Computed values

Q: What does GGA-PBEsol give for layered hexagonal (held flat) Al0.75Sc0.25N with Ga on 25% of the cation sites (stress-free, one quasi-random Al24Sc12Ga12N48 cell)?
A: The a-axis length is 3.408 Å and the unit-cell parameter c is 4.344 Å.

Q: What does GGA-PBEsol give for Al0.67Sc0.33N (wurtzite), La content 8.33% of cation sites ((0001) film, equibiaxial strain +1%, one SQS realization, cell contents Al28Sc16La4N48) (remark: not checked against measurements)?
A: The a-axis length is 3.367 Å and the unit-cell parameter c is 5.010 Å.

Q: What does r²SCAN give for hexagonal BaZnPb (P63/mmc, no. 194)?
A: The unit cell dimension a is 4.792 Å and the c-axis length is 9.960 Å.
In the lab, it shows a = 4.801, c = 9.722 Å (diffraction).

Task: estimate the LDA result for Hf0.5Zr0.5O2:Lu (Pca2₁, 12.5% cation-site substitution, 3.12% of O sites vacant for charge balance) (0 GPa, Hf14Zr14Lu4O62 quasirandom supercell, single configuration) (remark: not checked against measurements).
Answer: a-axis length 5.184 Å, unit-cell parameter b 5.025 Å and unit-cell parameter c 5.063 Å

Task: estimate the r2SCAN+rVV10 result for layered hexagonal (held flat) GaN with Ti on 18.8% of the cation sites and compensating vacancies on 6.25% of the cation sites (stress-free, one quasi-random Ga36Ti9N48 cell) (remark: not checked against measurements).
Answer: a-axis length 3.339 Å and unit-cell parameter c 4.548 Å

Task: estimate the r2SCAN+rVV10 result for cubic (zinc blende) GaN with 6.25 cation% substitutional Be and compensating N vacancies (2.08% of N sites) (0 GPa, Ga45Be3N47 quasirandom supercell, single configuration) (remark: not checked against measurements).
Answer: a-axis length 4.470 Å

Task: estimate the HSE result for polar orthorhombic (Pca21) ZrO2 with Ba on 6.25% of the cation sites and compensating vacancies on 3.12% of the O sites (stress-free, one quasi-random Zr30Ba2O62 cell) (remark: not checked against measurements).
Answer: a-axis length 5.314 Å, unit-cell parameter b 5.062 Å and unit-cell parameter c 5.146 Å

Task: estimate the GGA-PBEsol result for Y-doped zinc-blende AlN (33.3% of cations replaced) (0 GPa, Al32Y16N48 quasirandom supercell, single configuration) (remark: not checked against measurements).
Answer: a-axis length 4.650 Å

Q: What does r2SCAN+rVV10 give for Hf0.5Zr0.5O2:La (Pca2₁, 12.5% cation-site substitution, 3.12% of O sites vacant for charge balance) (0 GPa, Hf14Zr14La4O62 quasirandom supercell, single configuration) (remark: not checked against measurements)?
A: The a-axis length is 5.287 Å, the unit-cell parameter b is 5.112 Å and the unit-cell parameter c is 5.160 Å.

Task: estimate the r²SCAN result for B82-Zr2Al (P63/mmc, no. 194).
Answer: unit cell dimension a 4.901 Å and c-axis length 5.932 Å
Measurements on it find a = 4.89 Å (NiAs type).

Q: What does RPBE give for 1T-IrTe2 (remark: without dispersion, so weakly bound layers or chains may lie too far apart)?
A: The unit cell dimension a is 4.012 Å and the c-axis length is 5.730 Å.
As measured, it has a = 3.93, c = 5.393 Å (CdI2 type).

Task: estimate the r²SCAN result for hexagonal SrPt3Al2 (P6/mmm, no. 191).
Answer: unit cell dimension a 5.693 Å and c-axis length 3.899 Å
Experimentally, it has a = 5.663, c = 3.894 Å (293 K, diffraction).

Q: What does LDA give for rutile-phase TiO2 ((001) epi film at 50% of full lattice-matching strain to WO2, sp. gr. I-4, ideal rutile coordinates with a ≤ b) (remark: not checked against measurements)?
A: The unit-cell dimension a is 4.706 Å, the b lattice parameter is 4.706 Å, the c-axis length is 2.870 Å and the volume per f.u. is 31.77 Å3.

Q: What does r²SCAN give for ferroelectric orthorhombic (Pca2_1) Hf0.5Zr0.5O2 with 3.12% uncompensated oxygen vacancies (per O site) ((111) film, equibiaxial strain 0%, one SQS realization, cell contents Hf16Zr16O62) (remark: not checked against measurements)?
A: The a-axis length is 5.261 Å, the unit-cell parameter b is 5.057 Å and the unit-cell parameter c is 5.059 Å.

Task: estimate the r2SCAN+rVV10 result for anatase-phase TiO2 in which zirconium replaces 6 of the titanium atoms in 8 formula units (one SQS supercell relaxed to zero stress, P-1 symmetry, parent anatase axes, a ≤ b) (remark: not checked against measurements).
Answer: unit-cell dimension a 3.942 Å, b lattice parameter 3.945 Å, c-axis length 10.425 Å, volume per f.u. 40.53 Å3 and maximum lattice angle deviation from 90° 1.0 deg

Task: estimate the r2SCAN+rVV10 result for Pb-alloyed RP Sr2TiO4 (4 Sr → Pb per 4 f.u.) (lowest arrangement found, stress-free, space group P21/m, the ideal Ruddlesden-Popper cell's axes a ≤ b) (remark: not checked against measurements).
Answer: unit-cell dimension a 3.892 Å, b lattice parameter 4.001 Å, c-axis length 12.550 Å, volume per f.u. 97.33 Å3, average cation–anion–cation bond angle between linked octahedra 173.1 deg and maximum lattice angle deviation from 90° 5.1 deg

Q: What does LDA give for zinc blende AlN with Ca on 16.7% of the cation sites and Si on 16.7% of the cation sites (stress-free, one quasi-random Al32Ca8Si8N48 cell) (remark: not checked against measurements)?
A: The a-axis length is 4.437 Å.

Q: What does GGA-PBEsol give for scandium-doped GaN, hexagonal BN-like polymorph with planarity enforced, 16.7% cation-site doping (0 GPa, Ga40Sc8N48 quasirandom supercell, single configuration)?
A: The a-axis length is 3.381 Å and the unit-cell parameter c is 4.612 Å.

Task: estimate the GGA-PBEsol result for layered hexagonal (held flat) AlN with Lu on 16.7% of the cation sites (clamped to the wurtzite phase's (0001) plane at +2% biaxial strain, one quasi-random Al40Lu8N48 cell) (remark: not checked against measurements).
Answer: a-axis length 3.278 Å and unit-cell parameter c 4.447 Å

Task: estimate the HSE result for polar o-ZrO2 with 18.8% of the cations replaced by Ce (0 GPa, Zr26Ce6O64 quasirandom supercell, single configuration) (remark: not checked against measurements).
Answer: a-axis length 5.318 Å, unit-cell parameter b 5.136 Å and unit-cell parameter c 5.160 Å

Task: estimate the GGA-PBEsol result for calcium- and silicon-codoped wurtzite AlN, with 16.7% and 16.7% of cation sites occupied, respectively ((0001) film, equibiaxial strain +2%, one SQS realization, cell contents Al32Ca8Si8N48) (remark: not checked against measurements).
Answer: a-axis length 3.251 Å and unit-cell parameter c 5.004 Å

Task: estimate the r2SCAN+rVV10 result for held-flat layered hexagonal AlN with O on the anion sublattice (12.5% of sites) and compensating vacancies on the cation sublattice (4.17% of sites) (supercell of Al46N42O6, σ_ij = 0 for all components) (remark: not checked against measurements).
Answer: a-axis length 3.289 Å and unit-cell parameter c 4.112 Å

Q: What does r2SCAN+rVV10 give for Al0.75Sc0.25N (wurtzite), La content 8.33% of cation sites ((0001) film, equibiaxial strain -2%, one SQS realization, cell contents Al32Sc12La4N48) (remark: not checked against measurements)?
A: The a-axis length is 3.226 Å and the unit-cell parameter c is 5.192 Å.

Task: estimate the r2SCAN+rVV10 result for La-doped zinc-blende AlN (25% of cations replaced) (0 GPa, Al36La12N48 quasirandom supercell, single configuration) (remark: not checked against measurements).
Answer: a-axis length 4.651 Å